1. triclinic NiTa2H12 (P-1, no. 2): HSE calculated energy gap 0.00 eV
2. orthorhombic Pt2Ni (Immm, no. 71), (001)-layered antiferromagnetic order: r²SCAN crystal density 17.77 g/cm^3, mean NN distance 2.649 Å
3. tetragonal HfZrIr2Co2In2 (P-4m2, no. 115), under biaxial strain of -2.4% in the (001) plane, other dimensions fixed: LDA magnetic moment per atom 0.17 Bohr magnetons per atom
4. trigonal HgCdSeTe (P3m1, no. 156), uniaxial strain ∥ [1-100]: +2.4%: PET-MAD-S 1.6 (machine-learned potential) V/N 32.6 Å³/atom
5. tetragonal Mg2BeZn2Te5 (I-4m2, no. 119), uniaxial strain ∥ [110]: -1.6%: PET-OMAD-S (machine-learned potential) energy relative to the unstrained structure 0.751 meV/atom, axial stress under uniaxial loading (tensile positive) -0.526 GPa
6. rhombohedral HgIn4P4Se (R3m, no. 160): r²SCAN electron effective mass 0.06 m_0
7. orthorhombic PbMgSn2Te4 (Cmmm, no. 65): MACE-MPA-0 (machine-learned potential) lowest q = 0 optical phonon frequency ν_opt (minus sign if imaginary) 30.14 cm⁻¹
8. orthorhombic Ti2TaCo (Ama2, no. 40), using the Ti2TaIr cell parameters: r²SCAN mean NN distance 2.581 Å, average of the 12 shortest interatomic distances from the Co site 2.821 Å
9. monoclinic Zr3O5 (C2/c, no. 15): r²SCAN (remark: doubtful: the average over energy may be far from the value at the Fermi level itself, and can even change the other way) DOS within ~0.4 eV of EF 0.261 states/eV per atom
10. tetragonal YPdAs2 (P4/nmm, no. 129): GGA-PBEsol V/N 18.9 Å³/atom
11. cubic Mg7Sn (Fm-3m, no. 225), under biaxial strain of +3% in the (001) plane, other dimensions fixed: GGA-PBEsol calculated energy gap 0.00 eV
12. zinc blende cadmium selenide (F-43m, no. 216), uniaxial strain ∥ [111]: +2.25%: PET-OMAD-S (machine-learned potential) V/N 28.4 Å³/atom [measured: unstrained CdSe (P63mc): volume 28.05 Å³/atom (diffraction)]
13. S (P21/c), -1.2% uniaxial strain along [001]: rev-vdW-DF2 electron effective mass 0.78 m_0
14. triclinic CdAuF5 (P-1, no. 2), biaxial ε∥ = -0.75%, (001) plane: GGA-PBEsol electron effective mass 3.20 m_0
15. cubic Au2Al3Zn (Pn-3m, no. 224): HSE (remark: doubtful) DOS within ~0.4 eV of EF 0.316 states/eV per atom
16. monoclinic Mo2Ru7Co3 (Pm, no. 6), +2.25% shear deformation between [100] and [010]: HSE magnetic moment per atom 0.36 Bohr magnetons per atom